{"formula": "NaInSi2O6 pyroxene", "case": "Al_{Si}, 1-in-8 replacement", "xc": "HSE12s", "computed maximum bandgap in the neighbourhood of the Fermi energy [eV]": 3.029, "computed energy of the lowest unoccupied state relative to the highest occupied state [eV]": 2.809, "net spin magnetization integrated over the cell [Bohr magnetons]": 1, "maximum site-projected spin moment [Bohr magnetons]": 0.797}
{"formula": "K2Sb2SeTe3", "sg": "No. 1", "case": "neutral Se_{Sb} (site 1 of 2), 32-site supercell", "xc": "MS1", "computed maximum bandgap in the neighbourhood of the Fermi energy [eV]": 0.687, "computed energy of the lowest unoccupied state relative to the highest occupied state [eV]": 0.273}
{"formula": "MoTe2", "sg": "P-6m2", "xc": "rVV10", "computed maximum bandgap in the neighbourhood of the Fermi energy [eV]": 0.733, "computed energy of the lowest unoccupied state relative to the highest occupied state [eV]": 0.733, "experimental value": "MoTe2 (phase not stated): band gap 1.0 eV (bulk)"}
{"formula": "BaMgBiF", "sg": "No. 129", "case": "Fe_{Mg}, 1-in-8 replacement", "xc": "DFT-r2SCAN", "computed maximum bandgap in the neighbourhood of the Fermi energy [eV]": 0.511, "computed energy of the lowest unoccupied state relative to the highest occupied state [eV]": 0.511, "experimental value": "undoped BaMgBiF (LaOAgS-type (1111) tetragonal, P4/nmm): band gap 0.9 eV (powder, diffuse reflectance)"}
{"formula": "CaSn2O3", "sg": "Pnma", "xc": "GW (G₀W₀@r2SCAN)", "computed maximum bandgap in the neighbourhood of the Fermi energy [eV]": 2.329, "computed energy of the lowest unoccupied state relative to the highest occupied state [eV]": 2.329}
{"formula": "Cd4Zn2Se5Te", "sg": "No. 156", "case": "Br_{Se} (site 2 of 5), 1-in-15 replacement", "xc": "DFT-HSE06", "remark": "doubtful", "computed maximum bandgap in the neighbourhood of the Fermi energy [eV]": 0.344}
{"formula": "Fr2PdBr6", "sg": "No. 225", "xc": "HSE06+SOC", "computed maximum bandgap in the neighbourhood of the Fermi energy [eV]": 1.674, "computed energy of the lowest unoccupied state relative to the highest occupied state [eV]": 1.674}
{"formula": "Sn3GeSi2N8", "sg": "No. 160", "case": "neutral V_{N} (next to 1 Ge), 28-site supercell", "xc": "DFT-HSE06", "computed maximum bandgap in the neighbourhood of the Fermi energy [eV]": 0.751, "computed energy of the lowest unoccupied state relative to the highest occupied state [eV]": 0.000}
{"formula": "YInO3 (yttrium indate)", "sg": "No. 185", "case": "As_{In}, 1-in-6 replacement", "xc": "DFT-HSE06", "computed maximum bandgap in the neighbourhood of the Fermi energy [eV]": 2.556, "computed energy of the lowest unoccupied state relative to the highest occupied state [eV]": 2.556, "experimental value": "undoped YInO3 (P63cm): band gap 3.8 eV (powder, diffuse reflectance edge)"}
{"formula": "NaAlSe2", "sg": "No. 12", "case": "neutral V_{Se} (4-fold site), 32-site supercell", "xc": "DFT-r2SCAN", "computed maximum bandgap in the neighbourhood of the Fermi energy [eV]": 2.502, "computed energy of the lowest unoccupied state relative to the highest occupied state [eV]": 2.502}
{"formula": "SrY2O4", "sg": "I41/amd", "xc": "AM05", "computed maximum bandgap in the neighbourhood of the Fermi energy [eV]": 3.859, "computed energy of the lowest unoccupied state relative to the highest occupied state [eV]": 3.859, "experimental value": "SrY2O4 (Pnma): band gap 6.1 eV (vacuum-ultraviolet reflectance)"}
{"formula": "CaC2N2S2", "sg": "No. 2", "case": "In_{Ca}, 1-in-6 replacement", "xc": "r2SCAN+rVV10", "remark": "doubtful: the cell isn't fully relaxed", "computed maximum bandgap in the neighbourhood of the Fermi energy [eV]": 1.882, "computed energy of the lowest unoccupied state relative to the highest occupied state [eV]": 0.227}
{"formula": "LiLa2FeO6", "sg": "No. 148", "case": "Al_{O}, 1-in-24 replacement", "xc": "HISS", "remark": "not the ground state", "computed maximum bandgap in the neighbourhood of the Fermi energy [eV]": 2.578, "computed energy of the lowest unoccupied state relative to the highest occupied state [eV]": 2.578, "net spin magnetization integrated over the cell [Bohr magnetons]": 17, "maximum site-projected spin moment [Bohr magnetons]": 4.128}
{"formula": "CsCrP2S7", "sg": "No. 5", "case": "Cl_{S} (site 1 of 4), 1-in-28 replacement", "xc": "DD-RSH-CAM", "computed maximum bandgap in the neighbourhood of the Fermi energy [eV]": 2.390, "computed energy of the lowest unoccupied state relative to the highest occupied state [eV]": 2.390, "net spin magnetization integrated over the cell [Bohr magnetons]": 11, "maximum site-projected spin moment [Bohr magnetons]": 3.032}
{"formula": "monoclinic indium orthovanadate", "sg": "No. 12", "case": "Ga_{In} (site 2 of 2), 1-in-4 replacement", "xc": "HLE17", "computed maximum bandgap in the neighbourhood of the Fermi energy [eV]": 3.004, "computed energy of the lowest unoccupied state relative to the highest occupied state [eV]": 3.004}
{"formula": "AgNCO", "sg": "P21/m", "case": "Se substituting for C, 1 in 8", "xc": "DFT-r2SCAN", "computed maximum bandgap in the neighbourhood of the Fermi energy [eV]": 1.905, "computed energy of the lowest unoccupied state relative to the highest occupied state [eV]": 1.303}